α-SnSe in Pnma by r2SCAN+rVV10 -> incompressibility 31 GPa; vs measured: bulk modulus 31.1 GPa (alpha-SnSe, GeS type, orthorhombic Pnma, synchrotron powder XRD in DAC)
boron monoselenide in P6_3/mmc by the study of doping limits (r2SCAN+rVV10, against HSE06's band edges) -> n-type doping limit (E_CBM − EF) -0.24 eV
Cu17GaP9 (411) in I-4m2 by DFT (r2SCAN) -> surface formation energy 0.9 J/m2
CaY4Mg3Al4Hf4O24 in I-4 by PBEsol ΔSCF, scaled to measurement -> est. first 4f-to-5d transition energy of Ce(III) in absorption 3.19 eV
RbK2GaO(O2)2 in Cmc2_1 by DFT (r2SCAN) -> volume 17 Å3/atom
Zn2In2Se5 in P3m1 by r2SCAN+U+rVV10 -> incompressibility 52 GPa
tetragonal YOF in P4/nmm, (001) surface by DFT (r2SCAN) -> surface formation energy 1.0 J/m2
InSiS3 in R-3 by r2SCAN+rVV10 -> volume 22 Å3/atom
Si2O3Cl2 in R-3 by r2SCAN+rVV10 -> volumetric mass density 2.00 g/cm³, energy above the convex hull of competing phases 30 meV per atom, E_coh per atom 5.44 eV per atom
potassium triniobate in P2_1/m by hybrid DFT (HSE06) -> magnetization M 0.0 μ_B/atom
K2BeSiS4 in Fddd by DFT (r2SCAN) -> magnetization M 0.0 μ_B/atom
Ba24BeHf5O36 in P-1 by r2SCAN0 -> volumetric mass density 6.64 g/cm³, energy above the convex hull of competing phases 113 meV per atom
SnO(SO4) in C2/c by DFT (r2SCAN) -> volume 13 Å3/atom
Rb4NaVWO4F8 (111) in Pmm2 by r2SCAN+rVV10 -> surface formation energy 0.4 J/m2
CdIn3As3Te in R3m by r2SCAN+rVV10 -> volume 30 Å3/atom
Sc7ThN8 in P4/mmm by DFT (r2SCAN) -> calculated E_gap 0.0 eV
TiWFe4BeSi in I4_1md by DFT (r2SCAN) -> volumetric mass density 9.13 g/cm³, energy above the convex hull of competing phases 157 meV per atom, E_coh per atom 5.14 eV per atom
NaLiLa4Co2O12 in P-1 by DFT (r2SCAN) -> elastic shear modulus 52 GPa, elastic modulus 133 GPa
Mg14SnTe16 in Imm2 by r2SCAN+rVV10 -> volumetric mass density 3.96 g/cm³, energy above the convex hull of competing phases 34 meV per atom, E_coh per atom 3.14 eV per atom
CsBaSb (001) in P4/nmm by HSE06, as a correction to r2SCAN+rVV10 -> ionization energy (HSE06) 2.54 eV, EA (HSE06, most stable surface) 0.76 eV
marcasite LiO2 in Pnnm by DFT (r2SCAN) -> highest magnetic moment on any atom 0.27 μB, Js 0.00 T, magnetic energy difference ΔE = E_other − EFM (lowest-energy other order) -20 meV per magnetic atom
Ca3HfSnO7 in Cc by DFT (r2SCAN) -> magnetization M 0.0 μ_B/atom
ReN2H (010) in Pmn2_1 by r2SCAN+rVV10 -> surface formation energy 0.6 J/m2
PbCd5O4(BO3)2 in Pnma by DFT (r2SCAN) -> enthalpy of formation -1.6 eV per atom